| Formula | Symmetry | Case | observed | Theory | Remark | Result |
|---|---|---|---|---|---|---|
| cubic SrTiO₃ | Pm-3m | - | a = 3.905 Å (cubic perovskite, single crystal, XRD) | PBEsol | - | lattice constant a 3.899 Å |
| cuprostibite (Cu₂Sb) | - | (001) face, 6.2 Å thin film | bulk Cu2Sb (P4/nmm): band gap 0 eV (a metal, no gap) | PBE+D3(BJ) | - | computed band gap 0.00 eV |
| (100) α-PbO2-type SnO₂ surface | Pbcn | 7.2 Å thin film | - | PBEsol | - | surface energy 1.76 J/m2 |
| (111) CrAu₃ surface | Pm-3m | 4.7 Å thin film | - | r2SCAN | doubtful | work function 4.94 eV |
| ordered AlP₀.₅As₀.₅ | R3m | - | - | MACE-MPA-0 (machine-learned potential) | - | energy of formation -0.55 eV/atom |
| (010) brookite TiO₂ surface | Pbca | 9.2 Å thin film | TiO2 (brookite, Pbca): mean surface energy 1 J/m² (calorimetry) | LDA | doubtful: it includes the strain energy of another functional's geometry | surface energy 1.25 J/m2 |
| (110) HgTe surface | F-43m | 6.9 Å thin film | bulk HgTe (zincblende, F-43m): band gap 0.0 eV (298 K, zero-gap, direct) | HSE06 | - | computed smallest direct gap 1.373 eV |
| ordered InTe₀.₂₅Se₀.₂₅S₀.₅ | Pm | - | - | r2SCAN+D4 | - | hole mass (harmonic mean over directions) 0.297 m_e |
| HfSSe | P2₁/m | two-dimensional crystal, N = 3 layers | - | rev-vdW-DF2 | - | hole mass (harmonic mean over directions) 0.215 m_e |
| (100) ordered Si₀.₅Ge₀.₅ surface | Pnma | 9.8 Å layer with hydrogen surface passivation | - | r2SCAN | - | ionization energy 4.59 eV |
| (010) Hg₃S₂Se surface | Cm | 19.0 Å thin film | - | PBEsol | - | mean distance to the nearest neighbour 2.530 Å; distance between the film's outermost nuclei 17.45 Å; shortest distance between two atoms 2.466 Å |
| (010) ordered WGe₀.₅Si₁.₅ surface | Amm2 | 4.6 Å thin film | - | PBEsol | - | work function 4.65 eV |